DFT results

[LDA] CuPt-type InGaP2, ε_biax = -1% in the (0001) plane (remark: without LO-TO splitting): top zone-centre optical mode = 366 cm-1 [measured: unstrained InGaP2 (alloy, F-43m): highest zone-centre phonon = 372 cm⁻¹ (infrared transmission)]
[LDA] tetragonal lead scandium tantalate in P4/mmm (remark: without LO-TO splitting): top zone-centre optical mode = 791 cm-1 [measured: Pb2ScTaO6 (Fm-3m): highest zone-centre phonon = 830 cm⁻¹ (Raman scattering)]
[MACE-MPA-0 (machine-learned potential)] WTeSe, freestanding sheet (remark: without LO-TO splitting): top zone-centre optical mode = 262 cm-1
[MEAM (force field)] rock-salt titanium monocarbide in Fm-3m, 3 GPa (remark: without LO-TO splitting): top zone-centre optical mode = 692 cm-1
[PET-OMat-S (machine-learned potential)] Ge2SSe in R-3m (remark: without LO-TO splitting): top zone-centre optical mode = 178 cm-1
[MACE-MPA-0 (machine-learned potential)] BaCaZr2O6 in Amm2 (remark: without LO-TO splitting): top zone-centre optical mode = 757 cm-1
[PBEsol] hexagonal BiAlO3 (bismuth aluminum oxide) in P63/mmc, lattice parameters set to InAlO3 values (remark: without LO-TO splitting): top zone-centre optical mode = 962 cm-1
[PBE] CoF2 in P42/mnm (remark: not the ground state; without LO-TO splitting): top zone-centre optical mode = 450 cm-1
[LDA] orthorhombic Zn3SiTe in Pmmm (remark: without LO-TO splitting): top zone-centre optical mode = 366 cm-1
[PET-OMat-S+D3(BJ) (machine-learned potential)] cubic Ba2SnTiO6 (barium tin titanium oxide) in Fm-3m (remark: without LO-TO splitting): top zone-centre optical mode = 732 cm-1
[r2SCAN] cubic cadmium telluride (remark: without LO-TO splitting): top zone-centre optical mode = 137 cm-1 [measured: highest zone-centre phonon = 141 cm⁻¹ (Raman scattering)]
[r2SCAN] hexagonal tantalum phosphide in P-6m2, ε_biax = +1.2% in the (0001) plane (remark: without LO-TO splitting): top zone-centre optical mode = 363 cm-1 [measured: unstrained TaP (I41md): highest zone-centre phonon = 411 cm⁻¹ (single crystal, Raman at room temperature)]
[MEAM (force field)] w-aluminum nitride, uniaxial strain ∥ [0001]: -1.6% (remark: without LO-TO splitting): top zone-centre optical mode = 794 cm-1 [measured: AlN (F-43m): highest zone-centre phonon = 646 cm⁻¹ (film, infrared spectroscopic ellipsometry)]
[PBEsol] wurtzite lithium chloride, ε_biax = -2.4% in the (0001) plane (remark: without LO-TO splitting): top zone-centre optical mode = 400 cm-1 [measured: LiCl (Fm-3m): highest zone-centre phonon = 201 cm⁻¹ (film, far-infrared transmission)]
[EAM (force field)] hcp gold, ε_biax = -0.5% in the (11-20) plane (remark: without LO-TO splitting): top zone-centre optical mode = 132 cm-1
[PET-OMAD-S (machine-learned potential)] ReO3-type tungsten(VI) oxide (remark: without LO-TO splitting): top zone-centre optical mode = 582 cm-1
[MACE-MPA-0 (machine-learned potential)] wurtzite SiGe in P63mc, -3.6% uniaxial strain along [0001] (remark: without LO-TO splitting): top zone-centre optical mode = 333 cm-1 [measured: Si0.5Ge0.5 (diamond-type random alloy, Fd-3m): highest zone-centre phonon = 490 cm⁻¹ (film, 300 K, Raman scattering)]
[PBEsol] 4H-silicon carbide, ε_biax = +0.5% in the (0001) plane (remark: without LO-TO splitting): top zone-centre optical mode = 901 cm-1 [measured: unstrained SiC (3-layer polytype, F-43m): highest zone-centre phonon = 795 cm⁻¹ (Raman)]
[LDA] marcasite-type OsAs2, ε_biax = +1.5% in the (010) plane, all other strains zero (remark: without LO-TO splitting): top zone-centre optical mode = 313 cm-1
[SevenNet-0 (machine-learned potential)] trigonal ZrSiC2 in P3m1 (remark: without LO-TO splitting): top zone-centre optical mode = 808 cm-1
[LDA] InSbSeTe2, sheet (remark: without LO-TO splitting): top zone-centre optical mode = 190 cm-1
[PBEsol] orthorhombic SnGeSeTe in Pmm2, ε_biax = -0.75% in the (001) plane (remark: without LO-TO splitting): top zone-centre optical mode = 161 cm-1
[AM05] hcp cadmium metal, ε_biax = +2% in the (0001) plane (remark: without LO-TO splitting): top zone-centre optical mode = 131 cm-1
[PBEsol] rock-salt niobium monocarbide in Fm-3m, 4.5 GPa (remark: without LO-TO splitting): top zone-centre optical mode = 559 cm-1 [measured: NbC (Fm-3m) at ambient pressure: zone-centre TO phonon = 17 THz (zone-centre optical mode, TO and LO not distinguished)]
[PET-OMAD-S+D3(BJ) (machine-learned potential)] monoclinic indium monoselenide, uniaxial strain ∥ [010]: +2.25% (remark: without LO-TO splitting): top zone-centre optical mode = 220 cm-1 [measured: unstrained InSe (gamma (layered), R3m): highest zone-centre phonon = 227 cm⁻¹ (Raman)]
[MACE-MPA-0 (machine-learned potential)] orthorhombic MgZr2O5 (magnesium zirconium oxide) in Cmcm (remark: without LO-TO splitting): top zone-centre optical mode = 649 cm-1
[PBEsol] hexagonal barium zirconium sulfide in P63/mmc (remark: without LO-TO splitting): top zone-centre optical mode = 372 cm-1
[MACE-MPA-0 (machine-learned potential)] LaIrSi3 in I4mm, -1.5% biaxial strain in the (110) plane (remark: without LO-TO splitting): top zone-centre optical mode = 379 cm-1
[PET-OMAD-S+D3(BJ) (machine-learned potential)] orthorhombic InB7N8 in Amm2 (remark: without LO-TO splitting): top zone-centre optical mode = 1644 cm-1
[SevenNet-l3i5+D3(BJ) (machine-learned potential)] tetragonal HgClI in P-4m2 (remark: doubtful: it relaxed to a cell whose proportions differ from the given one's by over 8%; without LO-TO splitting): top zone-centre optical mode = 209 cm-1
[PBEsol] w-boron nitride in P63mc, +1.5% strain along [0001], no Poisson relaxation (remark: without LO-TO splitting): top zone-centre optical mode = 1104 cm-1 [measured: unstrained BN (hexagonal, AA' stacking, P63/mmc): highest zone-centre phonon = 1367 cm⁻¹ (infrared spectroscopy)]
[PET-OMAD-S+D3(BJ) (machine-learned potential)] Ga2TeSe in P3m1 (remark: without LO-TO splitting): top zone-centre optical mode = 294 cm-1